{"formula": "As2 Ga1 In3 N2", "sg": "P-4m2", "case": "-2% biaxial strain in the (100) plane", "xc": "PBEsol", "electronic DOS in a window of about ±0.4 eV centered on the Fermi energy [states/eV per atom]": 0.158, "ΔE vs. the undeformed cell [meV/atom]": 4.871, "average in-plane stress (tensile positive) [GPa]": -2.424}
{"formula": "anatase-type SnO2", "sg": "I41/amd", "case": "at 9 GPa", "xc": "PBE", "remark": "doubtful", "directionally averaged hole effective mass (harmonic mean) [m₀]": 2.881}
{"formula": "Bi1 Ca2 O6 Ta1", "sg": "P4/mmm", "xc": "SevenNet-0 (machine-learned potential)", "E_f [eV atom⁻¹]": -2.19}
{"formula": "Pd3PtGe2Ga2", "sg": "Pm", "xc": "RPBE", "electronic DOS g(EF) [states/eV per atom]": 0.262}
{"formula": "PbVO3", "sg": "P4mm", "case": "spins ferromagnetic", "xc": "PBEsol", "calculated energy gap [eV]": 0.00}
{"formula": "Ag₂O (disilver oxide)", "sg": "Fm-3m", "xc": "r2SCAN", "calculated energy gap [eV]": 0.00, "experimental value": "Ag2O (Pn-3m): band gap = 1.34 eV (powder, UV-Vis diffuse reflectance)"}
{"formula": "Bi1 Fe1 O6 Pb2", "sg": "P4/mmm", "case": "on the lattice of Pb2FeNbO6", "xc": "PBE", "electronic DOS in a window of about ±0.2 eV centered on the Fermi energy [states/eV per atom]": 0.194, "spin polarization near EF [%]": -0.01, "highest spin magnetic moment among all atomic sites [μB]": 3.098}
{"formula": "Mg3Sb", "sg": "Pm-3m", "xc": "r2SCAN", "average volume per atom [Å³ per atom]": 22.3}